At the DFT (PBEsol) level, Al$_{2}$GaN$_{3}$ (Cmc2$_{1}$, no. 36) ((001) biaxial strain, ε = -1.6%) shows a unit-cell edge length a of 3.087 angstrom, a unit-cell edge length b of 16.02 angstrom, a cell length c of 5.104 angstrom, a density of 4.362 g/cm3, an average distance from each atom to its closest neighbor of 1.881 angstrom and a d$_{min}$(Ga–first shell) of 1.921 angstrom.
At the r2SCAN meta-GGA level, VWO5 (I4mm) (at 2.5 GPa) shows a unit-cell edge length a of 5.084 angstrom, a cell length c of 8.809 angstrom, a density of 4.592 g/cm3, an average distance from each atom to its closest neighbor of 1.806 angstrom, a d$_{min}$(W–first shell) of 1.807 angstrom and a maximum first-shell W–neighbour separation r$_{max}$ of 1.867 angstrom.
At the DFT (PBE) level, Fe2PtBC (Cmcm) shows a unit-cell edge length a of 2.761 angstrom, a unit-cell edge length b of 11.44 angstrom and a cell length c of 12.50 angstrom.
Measurements on Ti4AlN3 (P63/mmc) find a = 2.991, c = 23.4 Å (hexagonal) and a density of 4.76 g/cm³ (hexagonal, calculated from lattice parameters). According to DFT (PBEsol), Ti4AlN3 (P63/mmc) has a unit-cell edge length a of 2.964 angstrom, a cell length c of 23.24 angstrom, a density of 4.891 g/cm3, an average distance from each atom to its closest neighbor of 2.164 angstrom, a d$_{min}$(Al–first shell) of 2.813 angstrom and a maximum first-shell Al–neighbour separation r$_{max}$ of 2.964 angstrom.
According to r2SCAN meta-GGA, Ni2PdIn3 (Cmmm) has a unit-cell edge length a of 5.412 angstrom, a unit-cell edge length b of 9.217 angstrom, a cell length c of 4.379 angstrom, a density of 8.639 g/cm3, an average distance from each atom to its closest neighbor of 2.659 angstrom and a d$_{min}$(Pd–first shell) of 2.672 angstrom.
In the lab, TiSi2 (Fddd) shows a = 4.8, b = 8.268, c = 8.552 Å (diffraction, on the paper's own axes). In the lab, unstrained TiSi2 (Fddd) shows a density of 4.043 g/cm³. At the DFT (PBE) level, C54 titanium disilicide (-2% uniaxial deformation along [001]) shows a unit-cell edge length a of 4.831 angstrom, a unit-cell edge length b of 8.276 angstrom, a cell length c of 8.386 angstrom, a density of 4.122 g/cm3, an average distance from each atom to its closest neighbor of 2.510 angstrom and a d$_{min}$(Si–first shell) of 2.503 angstrom.
When TiSi (Pnma) is measured, a = 6.55, b = 3.64, c = 4.99 Å (published cell of synthetic TiSi, on the paper's own axes) and the density is 4.34 g/cm³ (FeB type). At the DFT (PBEsol) level, FeB-type titanium monosilicide shows a unit-cell edge length a of 6.455 angstrom, a unit-cell edge length b of 3.621 angstrom, a cell length c of 4.963 angstrom, a density of 4.349 g/cm3, an average distance from each atom to its closest neighbor of 2.467 angstrom and a d$_{min}$(Si–first shell) of 2.391 angstrom.
At the r2SCAN meta-GGA level, NbTa$_{7}$C$_{2}$N$_{2}$ (Pm, no. 6) ((010) biaxial strain, ε = -2.4%) shows a unit-cell edge length a of 4.782 angstrom, a unit-cell edge length b of 3.158 angstrom, a cell length c of 10.50 angstrom, a density of 14.78 g/cm3, an average distance from each atom to its closest neighbor of 2.131 angstrom and a d$_{min}$(C–first shell) of 2.137 angstrom.
At the DFT (PBE) level, NiFe$_{7}$ (Im-3m, no. 229) ((111) biaxial strain, ε = -0.8%) shows a unit-cell edge length a of 5.697 angstrom, a density of 8.076 g/cm3, an average distance from each atom to its closest neighbor of 2.460 angstrom, a d$_{min}$(Fe–first shell) of 2.460 angstrom, a maximum first-shell Fe–neighbour separation r$_{max}$ of 2.488 angstrom and an out-of-plane strain normal to (111) of 0.452 %.
According to DFT (PBE), Co$_{2}$Zr$_{5}$Er$_{4}$As$_{4}$ (P4/mbm, no. 127) has a unit-cell edge length a of 12.65 angstrom and a cell length c of 3.811 angstrom.
According to rev-vdW-DF2, GeBi$_{3}$SbTe$_{7}$ (P3m1, no. 156) has a unit-cell edge length a of 4.364 angstrom, a cell length c of 23.96 angstrom, a density of 7.205 g/cm3, an average distance from each atom to its closest neighbor of 3.065 angstrom, a d$_{min}$(Sb–first shell) of 3.027 angstrom and a maximum first-shell Sb–neighbour separation r$_{max}$ of 3.207 angstrom.
As measured, unstrained Si3N4 (trigonal, P31c) has a = 7.766, c = 5.615 Å. As measured, unstrained Si3N4 (α hexagonal, P31c) has a density of 3.18 g/cm³ (theoretical density). According to DFT (PBE), alpha-trisilicon tetranitride (-0.8% uniaxial deformation along [11-20]) has a unit-cell edge length a of 7.806 angstrom, a cell length c of 5.668 angstrom, a density of 3.131 g/cm3, an average distance from each atom to its closest neighbor of 1.737 angstrom, a d$_{min}$(Si–first shell) of 1.731 angstrom and a maximum first-shell Si–neighbour separation r$_{max}$ of 1.760 angstrom.